Sc2Fe (space group I4/mmm) / DFT (r2SCAN) (remark: the magnetic order is undecided) / largest atomic moment 0.37 μB / magnetisation 0.00 T / size of the spin polarisation at Fermi level 0.00 % / lead of parallel spins over the best other order -3 meV per magnetic atom
La6NbO12 (space group R-3) / DFT (r2SCAN) / largest atomic moment 0.15 μB / magnetisation 0.04 T / size of the spin polarisation at Fermi level 100 % / lead of parallel spins over the best other order 11 meV per magnetic atom
spinel nickel germanate / hybrid DFT (HSE06) / largest atomic moment 1.71 μB / magnetisation 0.00 T / lead of parallel spins over the best other order -2 meV per magnetic atom; vs experiment: ordered moment = 2.2 μB (spinel, for Ni, neutron diffraction)
Co6Ge2Si (space group Amm2) / DFT (r2SCAN) (remark: the magnetic order is undecided) / largest atomic moment 1.80 μB / magnetisation 0.00 T / size of the spin polarisation at Fermi level 0.00 % / lead of parallel spins over the best other order 0.0 meV per magnetic atom
Gd3GaN (space group Pm-3m) / DFT (r2SCAN) (remark: the magnetic order is undecided) / largest atomic moment 7.00 μB / magnetisation 2.30 T / size of the spin polarisation at Fermi level 43 % / lead of parallel spins over the best other order 3 meV per magnetic atom
Li5Ni3Ti2O10 (space group P-1) / r²SCAN+U (remark: the magnetic order is undecided) / largest atomic moment 1.63 μB / magnetisation 0.33 T / lead of parallel spins over the best other order 0.0 meV per magnetic atom
Ti3Cu4Al2 (space group P-3m1) / DFT (r2SCAN) (remark: the magnetic order is undecided) / largest atomic moment 0.72 μB / magnetisation 0.00 T / size of the spin polarisation at Fermi level 0.00 % / lead of parallel spins over the best other order -2 meV per magnetic atom
Sr3NdMn2O8 (space group Amm2) / DFT (r2SCAN) (remark: 4f moments left out; the magnetic order is undecided) / largest atomic moment 2.97 μB / magnetisation 0.45 T / size of the spin polarisation at Fermi level 100 % / lead of parallel spins over the best other order 2 meV per magnetic atom
Cu7FeV8O32 (space group Cm) / r²SCAN+U+rVV10 (remark: the magnetic order is undecided) / largest atomic moment 3.21 μB / magnetisation 0.12 T / lead of parallel spins over the best other order 0.0 meV per magnetic atom
LaMn3V4O12 (space group Im-3) / r²SCAN+U / largest atomic moment 3.67 μB / magnetisation 1.11 T / lead of parallel spins over the best other order 21.4 meV per magnetic atom
PbCuO2 (space group Imma) / DFT (r2SCAN) / largest atomic moment 0.54 μB / magnetisation 0.00 T / lead of parallel spins over the best other order -80 meV per magnetic atom
MnRuAs4 (space group P21212) / DFT (r2SCAN) / largest atomic moment 3.11 μB / magnetisation 0.00 T / lead of parallel spins over the best other order -19 meV per magnetic atom
Cu2NiTeO6 (space group I212121) / r²SCAN+U / largest atomic moment 1.68 μB / magnetisation 0.11 T / lead of parallel spins over the best other order -15 meV per magnetic atom
V11Ge8 (space group Pnma) / DFT (r2SCAN) (remark: the magnetic order is undecided) / largest atomic moment 1.39 μB / magnetisation 0.00 T / size of the spin polarisation at Fermi level 0.00 %
DyMn2O5 (space group Pbam) / r²SCAN+U (remark: 4f moments left out) / largest atomic moment 3.27 μB / magnetisation 0.00 T / lead of parallel spins over the best other order -7 meV per magnetic atom; vs experiment: ordered moment = 7.47 μB (orthorhombic Pbam (weakly distorted to Pm), LT commensurate magnetic phase, for Dy, 2 K, single crystal neutron diffraction)
Ti2FeIrSb2 (space group I-42d) / DFT (r2SCAN) / largest atomic moment 1.86 μB / magnetisation 0.10 T / size of the spin polarisation at Fermi level 97 % / lead of parallel spins over the best other order 10 meV per magnetic atom
TiCr3Ge2C2 (space group P3m1) / DFT-PBEsol (remark: the magnetic order is undecided) / largest atomic moment 0.43 μB / magnetisation 0.00 T / size of the spin polarisation at Fermi level 0.00 % / lead of parallel spins over the best other order -3 meV per magnetic atom
Zr4Cu2N (space group Fd-3m) / DFT (r2SCAN) / largest atomic moment 0.11 μB / magnetisation 0.11 T / size of the spin polarisation at Fermi level 20 % / lead of parallel spins over the best other order 4 meV per magnetic atom
SrIr (space group R-3m) / r²SCAN+rVV10 / largest atomic moment 0.59 μB / magnetisation 0.00 T / size of the spin polarisation at Fermi level 0.00 % / lead of parallel spins over the best other order -5 meV per magnetic atom
antiperovskite manganese copper nitride (space group Pm-3m) / DFT (r2SCAN) (remark: the magnetic order is undecided) / largest atomic moment 3.19 μB / magnetisation 2.04 T / size of the spin polarisation at Fermi level 6 % / lead of parallel spins over the best other order 2 meV per magnetic atom; vs experiment: Mn3CuN (tetragonal, P4/mmm): ordered moment = 1.12 μB (for Mn, Mn III site, approximate)
Fe3Co4Ge2 (space group P-3m1) / DFT (r2SCAN) / largest atomic moment 3.06 μB / magnetisation 1.62 T / size of the spin polarisation at Fermi level 41 % / lead of parallel spins over the best other order 104 meV per magnetic atom
TiV2O6 (space group Cm) / r²SCAN+U+rVV10 / largest atomic moment 0.77 μB / magnetisation 0.00 T / lead of parallel spins over the best other order -3 meV per magnetic atom
Mg24ZnNi7O32 (space group Pm-3m) / r²SCAN+U / largest atomic moment 1.65 μB / magnetisation 0.04 T / lead of parallel spins over the best other order -121 meV per magnetic atom
Sr4CuFe3O12 (space group P4/mmm) / r²SCAN+U / largest atomic moment 3.39 μB / magnetisation 0.55 T / size of the spin polarisation at Fermi level 21 % / lead of parallel spins over the best other order 35 meV per magnetic atom